compound  space group  case  method  remark  average electron effective mass [mₑ]  expt.
Li9BiSb2  Immm  -1.5% biaxial strain in the (001) plane  LDA  doubtful  0.37  -
Zn3HgCdSe5  Imm2, orthorhombic  +2% biaxial strain in the (001) plane  PBEsol  -  0.04  -
wurtzite ZnTe  P63mc  -2.4% biaxial strain in the (10-10) plane, other dimensions held  PBEsol  -  0.19  unstrained ZnTe (F-43m): electron mass 0.13 m_e
ZnPb5Se6  C2/m, monoclinic  +3% uniaxial strain along [001], other dimensions held  PBEsol  -  0.15  -
Al2Mg2Se5  P-3m1, trigonal  +4.5% shear strain between [1-100] and [0001]  r2SCAN+D3(BJ)  -  0.21  -
C24H16S2  P21/c, monoclinic  at 2 GPa  LDA  -  2.14  -
C6Cl4O6Ru2  C2/m, monoclinic  at 2 GPa  HSE06  -  2.20  -
InAl5P2As4  P3m1, trigonal  +2% uniaxial strain along [1-100]  TM  -  0.34  -
AlKSTe  I212121, orthorhombic  on the lattice of AgAlSTe  r²SCAN  -  0.43  -
Ga3Sc5N8  P2/m, monoclinic  -  PBEsol  doubtful  0.37  -
Hg3ZnS2Se2  Fmm2, orthorhombic  -  HLE16  -  0.10  -
Al4NP2As  Pmm2, orthorhombic  -  mBEEF  -  0.27  -
MnNaPO5  P-1, triclinic  -  r²SCAN  doubtful  2.30  -
15R-zinc monosulfide  -  -  r²SCAN  -  0.20  ZnS (phase not stated): electron mass 0.28 m_e (300 K)
InCsS2  R-3m, rhombohedral  on the lattice of CsScS2  PBEsol  -  0.35  -
perovskite potassium zinc trifluoride  -  -  WC  -  0.44  -
beta-dialuminium titanium pentaoxide  Cmcm, orthorhombic  -1% uniaxial strain along [001]  PBEsol  -  2.53  -
C5H4N2O2  P21/m  -  r2SCAN+D3(BJ)-ATM  doubtful  3.03  -
Sr3BaO3  Ima2, orthorhombic  -  vdW-DF3-opt2  doubtful  0.30  -
ScYN2  C2, monoclinic  -  r²SCAN  doubtful  0.23  -
CCl3F3Si  C2/m, monoclinic  -  rVV10  -  1.98  -
SnCl2F  I4/mmm, tetragonal  at 4 GPa  r²SCAN  -  0.26  -
Mg4Cd2S5Se  P3m1, trigonal  +3% shear strain between [11-20] and [0001]  MS0  -  0.29  -
C16H16N2S4  P-1, triclinic  -  rVV10  doubtful  4.83  -